polar o-phase (Pca21) Hf$_{0.5}$Zr$_{0.5}$O$_{2}$ containing uncompensated O vacancies at a site concentration of 3.12%, stress-free, Hf$_{16}$Zr$_{16}$O$_{62}$ SQS supercell, one configuration by DFT-HSE06 (remark: not checked against measurements) -> lattice parameter a 5.251 Å, lattice constant b 5.047 Å, cell length c 5.057 Å
β-MoGe$_{2}$ [I4/mmm] by DFT-r2SCAN -> lattice parameter a 3.318 Å, cell length c 8.193 Å [measured: a = 3.313, c = 8.195 Å (β, X-ray diffraction)]
alpha-MoSi$_{2}$ [I4/mmm] by DFT-r2SCAN -> lattice parameter a 3.2018 Å, cell length c 7.8181 Å [measured: a = 3.203, c = 7.89 Å (CaC2 type)]
Ga$_{3}$Pd$_{2}$La [P6/mmm] by DFT-r2SCAN -> lattice parameter a 5.434 Å, cell length c 4.301 Å [measured: a = 5.444, c = 4.276 Å (diffraction)]